Computed values

Within HSE06+BSE, BaO4Br2 (Ccce) is found to have an exciton binding energy (lowest direct state) of 2.041 eV.
Rb2PbZnF6 (Fm-3m) was studied in HSE06+BSE, where its exciton binding energy (lowest direct state) equals 1.202 eV, its first bright exciton energy E_X equals 5.172 eV and its refractive index at 589 nm including excitonic effects equals 1.716.
Within HSE06+BSE, α-quartz SiO2 (P3221) (at 12 GPa) is found to have an exciton binding energy (lowest direct state) of 0.912 eV, a first bright exciton energy E_X of 7.738 eV and a refractive index at 589 nm including excitonic effects of 1.675. Measurements on SiO2 (quartz, P3121) at ambient pressure find a refractive index of 1.553 (at 589.3 nm, 293 K). Measurements on SiO2 (α-quartz, P3121) at ambient pressure find an exciton binding energy of 0.6 eV (single crystal, approximate, absorption edge minus first exciton peak).
TlSbF4 (C2) was studied in HSE06+BSE, where its exciton binding energy (lowest direct state) equals 1.270 eV, its first bright exciton energy E_X equals 4.198 eV and its refractive index at 589 nm including excitonic effects equals 1.875.
Within HSE06+BSE, Ba2AlNbO6 (Fm-3m) (at 6 GPa) is found to have an exciton binding energy (lowest direct state) of 0.762 eV and a refractive index at 589 nm including excitonic effects of 2.263.
tetragonal SrZrO3 (I4/mcm) was studied in G0W0+BSE, where its exciton binding energy (lowest direct state) equals 0.565 eV and its refractive index at 589 nm including excitonic effects equals 2.153.
CaMgS2 (R-3m) was studied in HSE06+BSE, where its exciton binding energy (lowest direct state) equals 0.412 eV and its refractive index at 589 nm including excitonic effects equals 2.406.
Within HSE06+BSE, Li2WO4 (Fd-3m) is found to have an exciton binding energy (lowest direct state) of 2.028 eV, a first bright exciton energy E_X of 4.381 eV and a refractive index at 589 nm including excitonic effects of 1.922. As measured, Li2WO4 (R-3) has a refractive index of 1.658 (powder, at 589 nm, in the basal plane, grain immersion).